DFT results

Cu4CaLi in Cmmm / AM05 / density of states within about 0.2 eV of the Fermi level: 0.393 states/eV per atom
InCa3 in Fm-3m, biaxially strained by +1.5% in the (111) plane / DFT (PBEsol) / density of states within about 0.2 eV of the Fermi level: 0.686 states/eV per atom / mean Fermi velocity: 4.206 10⁵ m/s / energy relative to the unstrained cell: 2.984 meV/atom / mean in-plane stress, positive in tension: 0.972 GPa
FeCoPt2 in Cmmm / PW91 / calculated band gap: 0.00 eV
Cr2SbTe in P-6m2, -2.4% biaxial strain in the (0001) plane / r2SCAN meta-GGA / lattice constant a: 3.959 Å / lattice constant c: 6.414 Å / density: 6.740 g/cm³ / mean distance to the nearest neighbour: 2.778 Å / shortest distance from Te to its first shell of neighbours: 2.820 Å / longest distance from Te to its first shell of neighbours: 2.820 Å
wurtzite InP, -1.6% uniaxial deformation along [1-100] / DFT (PBEsol) / volume: 25.2 Å³ per atom [lab value: unstrained InP (F-43m): volume = 25.27 Å³/atom (diffraction)]
zircon-type ScPO4 in I41/amd, +1.5% uniaxial deformation along [110], cell otherwise fixed / DFT (PBEsol) / mean distance to the nearest neighbour: 1.652 Å / shortest distance from Sc to its first shell of neighbours: 2.174 Å / longest distance from Sc to its first shell of neighbours: 2.250 Å
ZrCs2Br3I3 in R3m, biaxially strained by +3% in the (0001) plane / MACE-MPA-0 (machine-learned potential) / volume: 46.4 Å³ per atom
NiMnCl4 in P4/nbm / optB86b-vdW / density of states within about 0.4 eV of the Fermi level: 0.497 states/eV per atom / spin polarisation near the Fermi level: 98.42 % / largest spin moment on one atom: 4.342 μB
RbZn2AsSe in I-4m2 / r2SCAN meta-GGA / density: 4.321 g/cm³ / mean distance to the nearest neighbour: 2.574 Å / lattice constant a: 4.527 Å / lattice constant c: 13.88 Å / mean distance from the Zn site to its 3 nearest neighbours: 2.468 Å
β-HgCu2I4 in I-42m / GLLB-SC / calculated band gap: 1.69 eV [lab value: HgCu2I4 (I-42m): band gap = 1.96 eV (film, optical measurement)]
Co2BaAs2O8 in R-3 / PBE+U / lattice constant a: 5.059 Å / lattice constant c: 24.10 Å [lab value: a = 5, c = 23.25 Å (4.2 K)]
Hf2CaSrO6 in P4/mmm / DFT (PBEsol) / density: 7.104 g/cm³ / mean distance to the nearest neighbour: 2.208 Å / lattice constant a: 5.769 Å / lattice constant c: 4.079 Å / mean distance from the Hf site to its 6 nearest neighbours: 2.040 Å
CuAu-I-type GaSb0.5As0.5, using the Al2SbAs cell parameters / PBE+D3(BJ) / calculated band gap: 0.00 eV [lab value: unstrained GaSb0.5As0.5 (alloy, F-43m): band gap = 0.81 eV]
V2Nb2CN3 in Imm2, +3% uniaxial deformation along [001] / DFT (PBEsol) / volume: 9.9 Å³ per atom
MgGe2SnO5 in P3m1 / rVV10 / formation energy: -1.51 eV per atom
NbTaLiNaO6 in R3 / DFT (PBEsol) / hole mass (harmonic mean over directions): 2.327 m_e